DFT results

Q: What does PET-OMat-S (machine-learned potential) give for V5RuSi2 (P-4m2)?
A: The K0 is 202 GPa.

Task: estimate the PBEsol result for ordered In0.75Ga0.25P (Amm2, #38) (+0.75% biaxial strain in the (001) plane) (remark: without LO-TO splitting).
Answer: highest-frequency Γ mode without LO–TO splitting 336 1/cm

Q: What does HSE06 give for Mg3Zn3Se5Te (P3m1, #156)?
A: The calculated min. direct gap is 1.773 eV and the harmonic average of the effective mass of holes over crystal directions is 0.358 m_e.

Q: What does mBEEF give for Bi8Te3 (R-3m)?
A: The calculated band gap is 0.00 eV.

Q: What does HSE06+D3 give for BiCl5 (P6_3/mmc, #194)?
A: The calculated band gap is 1.79 eV.

Task: estimate the GFN1-xTB (tight binding) result for Ag5FCl4 (I4/mmm, #139) (remark: without LO-TO splitting).
Answer: highest-frequency Γ mode without LO–TO splitting 266 1/cm

Task: estimate the TPSS result for Ca2MgPd4Al3 (P-4m2) (remark: doubtful: it includes the strain energy of another functional's geometry).
Answer: heat of formation -0.66 eV/atom

Q: What does LDA give for 1T-NbSe2 (-1.2% uniaxial strain along [11-20])?
A: The near-Fermi-level density of states (DOS, window half-width ≈ 0.2 eV) is 0.528 states/eV per atom, the avg. Fermi velocity vF is 5.331 10⁵ m/s, the elastic strain energy is 1.420 meV/atom and the tension-positive uniaxial stress is -1.834 GPa.

Q: What does LDA+SOC give for MgAu2CoC (P4/mmm, #123)?
A: The near-Fermi-level density of states (DOS, window half-width ≈ 0.2 eV) is 0.677 states/eV per atom, the largest atomic spin magnetic moment is 0.711 μ_B and the maximum on-site orbital magnetic moment (absolute value) is 0.065 μ_B.

Task: estimate the r²SCAN result for CdCr2GeO6 (R3) (on the lattice of CdCr2SnO6).
Answer: total magnetic moment per atom 0.60 Bohr magnetons per atom

Q: What does AM05 give for BaSrCo2O6 (P4/mmm, #123) (started as P4/mmm)?
A: The near-Fermi-level density of states (DOS, window half-width ≈ 0.2 eV) is 0.713 states/eV per atom, the spin polarisation in the vicinity of the Fermi level is -74.27 % and the largest atomic spin magnetic moment is 1.896 μ_B.

Q: What does r²SCAN give for ordered Mg0.5Hg0.5O (Pmmn, #59)?
A: The atomic volume is 12.4 Å³ per atom.

Q: What does HSE06 give for Zn6TeS5 (P31m)?
A: The effective mass of electrons is 0.20 m_e.

Q: What does PBEsol give for Na2CuF4 (P2_1/c, #14) (+2.4% biaxial strain in the (010) plane, other dimensions held)?
A: The total magnetic moment per atom is 0.14 Bohr magnetons per atom.

Task: estimate the PBEsol result for Sc5SnSe4 (I4/m, #87).
Answer: near-Fermi-level density of states (DOS, window half-width ≈ 0.2 eV) 0.490 states/eV per atom

Q: What does rev-vdW-DF2 give for Pd3Sb2Sn3 (R-3m, #166)?
A: The near-Fermi-level density of states (DOS, window half-width ≈ 0.2 eV) is 0.492 states/eV per atom.

Task: estimate the HSE06 result for WSe2F2 (Cmcm).
Answer: calculated min. direct gap 1.481 eV

Task: estimate the SCAN+rVV10 result for Sn2Pb7Si (Cm, #8) (at 2 GPa).
Answer: near-Fermi-level density of states (DOS, window half-width ≈ 0.2 eV) 0.170 states/eV per atom

Task: estimate the LDA result for V3Cr5 (Im-3m, #229).
Answer: near-Fermi-level density of states (DOS, window half-width ≈ 0.2 eV) 0.600 states/eV per atom

Q: What does PBEsol give for KLiNb2S6 (R3, #146) (+2% biaxial strain in the (10-10) plane)?
A: The atomic volume is 25.9 Å³ per atom.

Q: What does HSE06 give for BaIr2Ga5 (Immm) (+4.5% shear strain between [001] and [100])?
A: The calculated band gap is 0.00 eV.

Task: estimate the r²SCAN result for CoAg2CuIn2 (P3m1, #156).
Answer: near-Fermi-level density of states (DOS, window half-width ≈ 0.2 eV) 0.285 states/eV per atom, spin polarisation in the vicinity of the Fermi level -19.77 % and largest atomic spin magnetic moment 1.859 μ_B

Task: estimate the vdW-DF-cx result for TiAu3 (Pmmn).
Answer: heat of formation -0.37 eV/atom

Q: What does r²SCAN give for Ni3AlZn2Ga (C2/m)?
A: The calculated band gap is 0.00 eV.

Q: What does PBEsol give for Mn2Cr3GaS8 (R-3m, #166) (remark: not the ground state)?
A: The K0 is 92 GPa.

Q: What does mBEEF give for WInO4 (P-3m1) (remark: doubtful: it includes the strain energy of another functional's geometry)?
A: The heat of formation is -2.05 eV/atom.

Q: What does rVV10 give for HfSnPt2S8 (P2/m) (-2% biaxial strain in the (001) plane)?
A: The near-Fermi-level density of states (DOS, window half-width ≈ 0.4 eV) is 0.225 states/eV per atom, the elastic strain energy is 8.881 meV/atom and the half-trace of the in-plane stress tensor (compression negative) is -3.346 GPa.

Task: estimate the HSE06+D3 result for C18H12N4 (P-1) (-1.5% biaxial strain in the (001) plane).
Answer: length of lattice vector a 6.318 Å, unit-cell parameter b 7.377 Å, unit-cell parameter c 8.287 Å, ρ_calc 1.294 g cm⁻³, nearest-neighbor distance averaged over all atoms 1.139 Å and shortest H–neighbor distance in the first coordination shell 1.081 Å
When C18H12N4 (P-1) is measured, a = 6.389, b = 7.608, c = 8.311 Å (single crystal, 295 K, single-crystal X-ray diffraction, on the paper's own axes).

Task: estimate the r²SCAN result for Nb2PtPd3 (Pmm2).
Answer: near-Fermi-level density of states (DOS, window half-width ≈ 0.2 eV) 0.596 states/eV per atom

Task: estimate the r²SCAN result for Mn2Ni5Si (Pbam, #55).
Answer: total magnetic moment per atom 1.25 Bohr magnetons per atom

Task: estimate the PBEsol result for MgPb3S2SeTe (I4mm).
Answer: atomic volume 27.2 Å³ per atom

Task: estimate the r2SCAN+D3(BJ) result for HfSn2PtS8 (P2/m, #10).
Answer: harmonic average of the effective mass of holes over crystal directions 1.148 m_e